Calculated properties

Crystal & Symmetry & Case & Method & Remark & Mean atomic volume [Å^3/atom] & measured \\
\hline
Sr3SnTe4 & Pm-3m & - & r²SCAN & - & 36.6 & - \\
tetragonal ZrO2 & - & - & rigid-ion Morse (force field) & doubtful & 11.0 & volume 11.16 Å³/atom (diffraction) \\
rock-salt CsCl & Fm-3m & - & PBEsol & - & 40.8 & volume 43.24 Å³/atom (diffraction) \\
ordered In0.25Ga0.75P & P-4m2 & - & PET-OMat-S (machine-learned potential) & - & 22.2 & - \\
Lu & P63/mmc & - & WC & - & 27.5 & volume 29.50 Å³/atom (diffraction) \\
rock-salt ScAs & Fm-3m & +2% (001) biaxial strain & PET-OMAD-S (machine-learned potential) & - & 20.5 & unstrained ScAs (Fm-3m): volume 20.39 Å³/atom (diffraction) \\
WIr2Al & P4/mmm & - & PBEsol & - & 14.0 & - \\
MgZnO2 & I41/amd & - & PBEsol & - & 9.5 & - \\
3C-SiC & - & uniaxial strain ε = +1.2% along [110] & PET-MAD-S 1.6 (machine-learned potential) & - & 10.4 & unstrained SiC (F-43m): volume 10.35 Å³/atom (diffraction) \\
cubic ZnTe & - & uniaxial strain ε = +3% along [111] & PET-MAD-S 1.6 (machine-learned potential) & - & 29.0 & unstrained ZnTe (F-43m): volume 28.08 Å³/atom (diffraction) \\
D022 NbAl3 & - & - & PBEsol & - & 15.7 & - \\
greenockite (CdS) & - & - & Stillinger-Weber (force field) & - & 24.8 & volume 25.12 Å³/atom (diffraction) \\
TiTa2NbC4 & I-4m2 & - & r²SCAN & - & 10.9 & - \\
niningerite (MgS) & - & - & PBEsol & - & 17.4 & volume 17.61 Å³/atom (diffraction) \\
wurtzite AlN & P63mc & at 2 GPa & PBEsol & - & 10.4 & AlN (P63mc) at ambient pressure: volume 10.43 Å³/atom (diffraction) \\
α-alane (AlH3) & - & external pressure of 10 GPa & PBE & - & 6.9 & AlH3 (Pnnm) at ambient pressure: volume 9.52 Å³/atom (293 K, diffraction) \\
body-centered cubic Ba & - & - & PBEsol+SOC & - & 58.0 & volume 63.44 Å³/atom (300 K, diffraction) \\
LaLuS2 & P4/mmm & - & PBEsol & - & 21.8 & - \\
AgAlO2 & P63/mmc & - & LDA & - & 10.5 & volume 11.09 Å³/atom (diffraction) \\
fcc Ag & - & external pressure of 20 GPa & PBEsol & - & 14.8 & Ag (Fm-3m) at ambient pressure: volume 16.87 Å³/atom (diffraction) \\
B3N2As & I-4m2 & - & PBEsol & - & 8.1 & - \\
B2 HfRu & Pm-3m & - & PBEsol & - & 16.5 & volume 16.90 Å³/atom (diffraction) \\
TaWCu2 & Fm-3m & - & r²SCAN & - & 14.2 & - \\
CdO & Fm-3m & external pressure of 4 GPa & PBEsol & - & 12.7 & CdO (Fm-3m) at ambient pressure: volume 12.95 Å³/atom (diffraction) \\
body-centered cubic Li & - & -0.75% (111) biaxial strain & r²SCAN & - & 20.8 & unstrained Li (Im-3m): volume 21.61 Å³/atom (293 K, diffraction) \\
TlSe-type TlInTe2 & - & - & PBEsol & - & 31.5 & volume 32.38 Å³/atom (diffraction) \\
rhombohedral Sb & R-3m & +1% biaxial strain in the (0001) plane & SevenNet-0 (machine-learned potential) & - & 32.4 & unstrained Sb (R-3m): volume 30.14 Å³/atom (diffraction) \\
ordered Ga0.25Al0.75N & I-42m & -4.5% (100) biaxial strain & PBEsol & - & 10.2 & - \\
zinc-blende ZnSe & - & external pressure of 1 GPa & Stillinger-Weber (force field) & - & 22.4 & ZnSe (F-43m) at ambient pressure: volume 22.76 Å³/atom (diffraction) \\
cubic BAs & F-43m & external pressure of 16 GPa & GFN1-xTB (tight binding) & - & 12.0 & BAs (F-43m) at ambient pressure: volume 13.63 Å³/atom (diffraction) \\
Rh & Fm-3m & - & SCAN & - & 13.6 & volume 13.75 Å³/atom (diffraction) \\
HgMgSe2 & R3m & - & PBE & - & 28.8 & - \\